Hf2ZrCN2 (C2/m), C2/m order
functional: r2SCAN
remark: doubtful: it includes the strain energy of another functional's geometry
ΔEf: -1.77 eV atom⁻¹

Si2GeSn (R3m), +1.5% shear strain between [11-20] and [0001]
functional: PET-OMat-S (machine-learned potential)
strain energy: 0.627 meV atom⁻¹
shear stress σs: 0.525 GPa

cubic SrTiO3 (Pm-3m)
functional: PBEsol
remark: doubtful
hole effective mass (harmonic mean over directions): 1.126 m_0

aluminum gallium oxide AlGa3O6 (Cm)
functional: PBE
calculated min. direct gap: 2.403 eV
experiment: Al0.5Ga1.5O3 (alloy, monoclinic beta, C2/m): band gap 5.15 eV (film, XPS energy loss onset)

double perovskite Cs2NaInCl6
functional: PET-OMat-S+D3(BJ) (machine-learned potential)
vL (polycrystal): 3.378 km s⁻¹
S-wave velocity of the polycrystalline material: 1.946 km s⁻¹
Debye temperature from elastic constants: 208.0 K

NbTa5IrPt (Pmm2), -1% biaxial strain in the (100) plane
functional: LAK
calculated E_gap: 0.00 eV

intermetallic Ga2Pb (P-3m1), on the lattice of Al2Pb
functional: PBEsol
D(E) averaged from about 0.2 eV below to about 0.2 eV above EF: 0.449 states/eV per atom
average vF: 12.97 10⁵ m/s

hafnium titanium oxide HfTiO4 (Pc), -1.5% uniaxial strain along [001]
functional: HSE06
calculated min. direct gap: 5.141 eV

strontium hafnium tin oxide Sr2HfSnO6 (Fm-3m)
functional: r2SCAN
V/N: 13.7 Å³ per atom

tin molybdenum selenide SnMoSe4 (P2/m)
functional: rev-vdW-DF2
V/N: 23.5 Å³ per atom

hafnium niobium oxide HfNbO4 (P4/mmm)
functional: MACE-MPA-0 (machine-learned potential)
V/N: 10.8 Å³ per atom

chalcopyrite MgSiP2 (I-42d)
functional: SevenNet-0 (machine-learned potential)
V/N: 21.2 Å³ per atom
experiment: volume 20.65 Å³/atom (diffraction)

ZrFeAuIn (P4mm)
functional: LDA
magnetic moment per atom: 0.29 μB/atom

niobium nickel carbide Nb3Ni20C6 (Fm-3m)
functional: PBE
largest local spin magnetic moment μ_spin: 0.000 Bohr magnetons

Sb4SeTe5 (Cm)
functional: rVV10
ΔEf: -0.09 eV atom⁻¹

rubidium lithium sulfide RbLiS (P6_3/mmc), on the lattice of KLiS
functional: GW (G0W0 from PBE)
calculated E_gap: 4.77 eV

magnesite (MgCO3)
functional: PBE
electron effective mass: 1.17 m_0

antiperovskite Fe3NiN, at 3 GPa
functional: PBEsol
V/N: 10.0 Å³ per atom

calcium copper aluminum antimonide CaCuAlSb2 (P3m1), +1.5% biaxial strain in the (0001) plane
functional: PBEsol
out-of-plane strain ε⊥ for the (0001) orientation: -1.395 %

B4PAsSb2 (Pm)
functional: LDA
hole effective mass (harmonic mean over directions): 0.255 m_0

Ru3NiPt2Al6 (Cmmm)
functional: TPSS
remark: doubtful: it includes the strain energy of another functional's geometry
ΔEf: -0.84 eV atom⁻¹

Mg3Pb3S5Se (P3m1)
functional: PBEsol
electron effective mass: 0.36 m_0

TaSi (P63/mmc)
functional: LDA
lowest zone-centre optic mode frequency (negative when imaginary): 64.35 cm^-1

In5Sb4Bi (R3m), +1.6% biaxial strain in the (0001) plane
functional: PBEsol
out-of-plane strain ε⊥ for the (0001) orientation: -1.008 %

TiF2Cl2 (Cmmm), -0.5% biaxial strain in the (010) plane
functional: rev-vdW-DF2
strain energy: 0.836 meV atom⁻¹
avg. in-plane stress (+ = tension): -0.839 GPa

magnesium zinc sulfide MgZnS2 (P-4m2)
functional: MACE-MPA-0 (machine-learned potential)
VRH shear modulus G: 24.35 GPa
E_Hill: 64.80 GPa
C11: 107.1 GPa
C12: 29.61 GPa
C13: 53.98 GPa
C33: 84.32 GPa

tungsten molybdenum oxide WMoO6, isolated sheet
functional: PBE
remark: doubtful
ionisation energy: 8.16 eV

Ga4AlSbAs4 (I-4m2)
functional: PBEsol
ρ_calc: 5.073 g/cm³
⟨dNN⟩: 2.479 Å
a: 4.076 Å
lattice parameter c: 28.66 Å
Sb-site bond length averaged over the 4 nearest neighbours: 2.589 Å

intermetallic RuCuAl4 (P4/mmm), -1% biaxial strain in the (001) plane
functional: r2SCAN
a: 4.231 Å
lattice parameter c: 5.429 Å
ρ_calc: 4.657 g/cm³
⟨dNN⟩: 2.506 Å
shortest Al–neighbor distance in the first coordination shell: 2.503 Å
maximum distance from Al to its first-shell neighbors: 2.992 Å

rock-salt InSb (Fm-3m), -0.5% uniaxial strain along [111]
functional: r2SCAN
V/N: 28.2 Å³ per atom
experiment: unstrained InSb (F-43m): volume 33.85 Å³/atom (diffraction)

SnGeSi2O8 (C2), -1.2% biaxial strain in the (100) plane
functional: MACE-MPA-0 (machine-learned potential)
V/N: 16.4 Å³ per atom

ScBP2 (P-3m1), +0.75% uniaxial strain along [0001]
functional: LDA
D(E) averaged from about 0.2 eV below to about 0.2 eV above EF: 0.477 states/eV per atom